Computed values

Li$_3$Cl$_2$At (Imm2), biaxially strained by +2.4% in the (001) plane, cell otherwise fixed; DFT-r2SCAN; energy relative to the unstrained cell: 4.115 meV/atom; mean in-plane stress, positive in tension: 1.041 GPa
Ga$_4$N$_3$As (P3m1), (10-10)-plane biaxial strain: -1.5%; DFT-PBEsol; electron-phonon coupling constant λ: 0.327; electrons' mean free path at 300 K: 13.27 nm
KNaLi2S2 (P4mm); r²SCAN+D3(BJ); theoretical smallest direct gap: 3.293 eV
CsTe (Pbam); PET-OMAD-S (machine-learned potential); bulk modulus: 13 GPa
KIrS$_2$ (R3m), under uniaxial strain of +1.5% in the [0001] direction; DFT-PBEsol (remark: without LO-TO splitting); highest zone-center phonon frequency: 344 cm⁻¹
Rb2HgSe (Fm-3m); DFT-PBEsol; hole mass (harmonic mean over directions): 0.699 m_e; shear modulus (Hill average): 10.02 GPa; Young's modulus (Hill average): 25.34 GPa; elastic constant C11: 26.73 GPa; elastic constant C12: 13.61 GPa
SrO (P6$_3$/mmc), from an initial WZ structure; AFQMC; cohesive energy: 5.095 eV/atom [experiment: SrO (cubic, Fm-3m): cohesive energy 5.2008 eV per atom (0 K)]
In$_2$GaAlAsSb$_3$ (Cm); DFT-PBEsol; longitudinal speed of sound in a polycrystal: 3.996 km/s; transverse speed of sound in a polycrystal: 2.217 km/s; elastic Debye temperature: 236.8 K
CaScCu2Pb2 (P-3m1), +1% biaxial strain in the (0001) plane; DFT-r2SCAN (remark: doubtful); energy relative to the unstrained cell: 2.189 meV/atom
Pb$_7$S$_5$SeTe (R3m); PBE0; volume: 28.0 Å³ per atom
GaSn (C2/m); SevenNet-l3i5 (machine-learned potential) (remark: doubtful); volume: 23.9 Å³ per atom
KCsS (P63/mmc); DFT-HSE06; density: 3.202 g/cm³; mean distance to the nearest neighbour: 3.448 Å; lattice constant a: 5.693 Å; lattice constant c: 7.540 Å; mean distance from the Cs site to its 3 nearest neighbours: 3.287 Å
SrGeSO$_6$ (P312); SevenNet-l3i5 (machine-learned potential); lowest optical phonon at the zone centre (negative if imaginary): 120.3 cm⁻¹
NiMoP2 (P63/mmc); DFT-r2SCAN; volume: 13.4 Å³ per atom
B2 TiRh; DFT (LDA) (remark: without LO-TO splitting); highest zone-center phonon frequency: 195 cm⁻¹
Lu$_4$N$_2$O$_3$ (C2/m); DFT-HSE06; theoretical band gap: 3.12 eV
BN (P-6m2), under uniaxial strain of +1.5% in the [0001] direction; r²SCAN+rVV10 (remark: without LO-TO splitting); highest zone-center phonon frequency: 1375 cm⁻¹ [experiment: unstrained BN (hexagonal layered (h-BN), P63/mmc): highest zone-centre phonon 1365 cm⁻¹ (powder, Raman spectroscopy)]
In$_2$AlP$_2$As (P3m1), (0001)-plane biaxial strain: -1.5%; DFT-PBEsol; energy relative to the unstrained cell: 5.168 meV/atom; mean in-plane stress, positive in tension: -2.270 GPa
ZnHg$_3$Se$_2$Te$_2$ (Cmm2); DFT-r2SCAN (remark: without LO-TO splitting); highest zone-center phonon frequency: 192 cm⁻¹
SrO2 (Immm); DFT-HSE06; density: 4.322 g/cm³; mean distance to the nearest neighbour: 1.841 Å; lattice constant a: 4.209 Å; lattice constant b: 4.450 Å; lattice constant c: 4.907 Å; mean distance from the Sr site to its 8 nearest neighbours: 2.569 Å [experiment: SrO2 (tetragonal, I4/mmm): density 4.78 g/cm³ (298 K)]
Cs$_2$PbZn$_2$Te$_4$ (C2/m); DFT-r2SCAN; shear modulus (Hill average): 12.97 GPa; Young's modulus (Hill average): 32.45 GPa; Poisson's ratio (Hill average): 0.251; longitudinal speed of sound in a polycrystal: 2.655 km/s; transverse speed of sound in a polycrystal: 1.530 km/s
KRbMg$_2$As$_2$ (P4mm); DFT-r2SCAN; density: 3.216 g/cm³; mean distance to the nearest neighbour: 2.980 Å; lattice constant a: 4.573 Å; lattice constant c: 7.975 Å; mean distance from the Rb site to its 9 nearest neighbours: 3.615 Å
Pb2Hg3Te5 (I-4m2); DFT-PBEsol (remark: doubtful: the gap is so narrow that the bands may be inverted); hole mass (harmonic mean over directions): 0.371 m_e
Mg4ZnS2TeSe2 (Cm); optB88-vdW (remark: doubtful: it includes the strain energy of another functional's geometry); formation energy: -1.24 eV per atom
B$_2$AsSb (P-4m2); DFT-PBEsol; volume: 15.7 Å³ per atom
Lu$_2$InGe (Amm2); DFT-PBEsol; volume: 23.0 Å³ per atom
CsIrTe$_2$ (R-3m), under uniaxial strain of +1.5% in the [0001] direction; r²SCAN+D3(BJ)-ATM; energy relative to the unstrained cell: 1.092 meV/atom; uniaxial stress, positive in tension: 0.763 GPa
Rb$_2$PdSSe (Imm2); DFT-r2SCAN (remark: without LO-TO splitting); highest zone-center phonon frequency: 305 cm⁻¹
Ba$_4$SbICl$_4$ (Cm); PET-OMAD-S+D3(BJ) (machine-learned potential); volume: 35.6 Å³ per atom
Mg$_4$MnSe$_2$Te$_3$ (Imm2), in the Cd$_4$MnSe$_2$Te$_3$ lattice; DFT-HSE06; net magnetic moment: 0.50 μB per atom
Ta$_2$PtCu$_3$ (R-3m); DFT-HSE06; lowest optical phonon at the zone centre (negative if imaginary): 59.28 cm⁻¹
Pb$_3$Si$_5$Ge$_8$ (R3m); PET-OMAD-S (machine-learned potential); lowest optical phonon at the zone centre (negative if imaginary): 14.56 cm⁻¹